Calculated properties

crystal  symmetry  system  functional  remark  result  lab value
NiAl2  P-3m1  -  DFT-r2SCAN  -  electronic density of states near the Fermi level (within about 0.4 eV) 0.407 states/eV per atom  -
delta-GaSe  P63mc  -  rev-vdW-DF2  -  theoretical largest eigenvalue gap in the neighborhood of the Fermi level 0.672 eV; theoretical energy gap between occupied and unoccupied states 0.672 eV  GaSe (P63mc): band gap = 3.0 eV (film, 2 layers, 77 K, scanning tunnelling spectroscopy)
Sc2Te3  R-3m  -  DFT (LDA)  -  volume per atom 27 A^3/atom  Sc2Te3 (Fddd): volume = 29.41 Å³/atom (298 K, diffraction)
Ag4Br3Cl  Pm-3m  -  DFT-PBEsol  -  highest Γ-point phonon frequency of the simulation cell 145.4 cm^-1; ΔE_mix vs. Fm-3m AgCl and Fm-3m AgBr 4.236 meV atom⁻¹  -
HgSe  P3221  zinc substituting for mercury, 1 in 12  DFT-PBE  -  ΔE_sub -0.6 eV  -
NiSO  R3m  freestanding sheet, 1 layer  DFT-HSE06  doubtful  conduction band minimum below the vacuum level 5.0 eV  -
Ca2Cl3Br  P-6m2  (11-20) facet, 4.7 Å film  DFT-r2SCAN  -  theoretical VBM–CBM gap 5.4 eV  -
Mo3WO12  Amm2  freestanding sheet, 1 layer  DFT-HSE06  -  theoretical VBM–CBM gap 1.1 eV  -
Al2PAs  P-4m2  (100) surface, 13.9 Å film  PET-MAD-S 1.6 (machine-learned potential)  -  surface energy σ 0.9 J m⁻²  -
Ga2AlN3  P3m1  neutral Al vacancy (site 2 of 2), 48-atom cell  DFT-PBEsol  -  average outward relaxation of the first-neighbor shell around the defect 0.212 angstrom; largest atomic shift in the host crystal 0.222 angstrom  -
SnGe2Se2Te  P3m1  Ga substituting for Sn, 1 in 4  WC  doubtful: it includes the strain energy of another functional's geometry  ΔE_sub 0.2 eV  -
ZnSiO3  C2/m  (100) facet, 5.0 Å film  DFT-PBE  -  conduction band minimum below the vacuum level 4.5 eV  -
RuAg  P-6m2  (11-20) facet, 5.4 Å film  DFT-PBEsol  -  workfunction 4.7 eV  -
Ge3SSeTe  Cm  (010) surface, 6.0 Å film  PW91  -  surface energy σ 0.3 J m⁻²  -
MoZrS4  Cm  -  r2SCAN+rVV10  -  theoretical VBM–CBM gap 0.0 eV  -
NiSiAs  F-43m  Sn substituting for Si, 1 in 8  LAK  -  electronic density of states near the Fermi level (within about 0.4 eV) 0.502 states/eV per atom  -